DFT results

With hybrid DFT (HSE06), we obtain for rhombohedral Al₂B₃N₃P₂ in R3m a calculated bandgap of 0.00 eV.

With DFT (PBEsol), we obtain for beta-MoSi₂ a lowest photon energy hν with α ≥ 10 μm⁻¹ of 1.235 eV, a 589 nm reflectivity of 52.63 %, a n at 589 nm of 4.713, an extinction coefficient k at 589 nm of 2.676, a n at 193 nm of 2.123 and an extinction coefficient k at 193 nm of 3.565. As measured, MoSi2 (I4/mmm) has a refractive index of 4.732 (along c).

Calculations on tetragonal Cu₂SnSiP₄ in I-4 with PET-OMat-S (machine-learned potential) yield an enthalpy of formation of -0.08 eV atom⁻¹.

With r²SCAN+D3(BJ), we obtain for NTe in Cmcm a mean atomic volume of 18.6 Å³ per atom.

With DFT (PBEsol), we obtain for trigonal Tl₃ClBr₂ in P-3m1 (remark: doubtful) a conduction-band effective mass of 0.30 m_e.

With DFT (r2SCAN), we obtain for monoclinic CrPd₆Au₂ in C2/m (remark: not the ground state) a mean density of states in a window of roughly ±0.2 eV centred on EF of 1.072 states/eV per atom, a spin polarisation of the electronic states near the Fermi level of 40.02 % and a largest atomic spin magnetic moment of 3.469 μ_B.

With DFT (r2SCAN), we obtain for hexagonal SrAuBi in P-6m2 a mean atomic volume of 30.7 Å³ per atom. Experiment gives SrAuBi (P63/mmc) a volume of 28.80 Å³/atom (diffraction).

Calculations on hexagonal Ca₂AgHgAs₂ in P-6m2 with MACE-MPA-0 (machine-learned potential) yield a lowest Γ-point phonon frequency excluding acoustic modes (imaginary reported as negative) of -45.19 cm-1.

Calculations on Gd4BiSbN4 in P4/mmm (on the lattice of Gd4BiSbO4) with DFT (PBEsol) yield a mean NN distance of 2.479 Å and a N-site bond length averaged over the 4 nearest neighbours of 2.216 Å.

Calculations on tetragonal IrNi₆Ag in P4/mmm with DFT (r2SCAN) yield a density of 11.37 g/cm^3, a mean NN distance of 2.532 Å, a lattice parameter a of 3.632 Å, a c lattice constant of 7.223 Å and an Ag-site bond length averaged over the 12 nearest neighbours of 2.592 Å.

Calculations on Sr2Pt3AuGa4 in P-4m2 (+1% biaxial strain in the (001) plane) with mBEEF yield a calculated bandgap of 0.00 eV.

With DFT (PBEsol), we obtain for Cu8GaGe2 in Immm (on the lattice of Ni8GaGe2) a mean density of states in a window of roughly ±0.4 eV centred on EF of 0.258 states/eV per atom.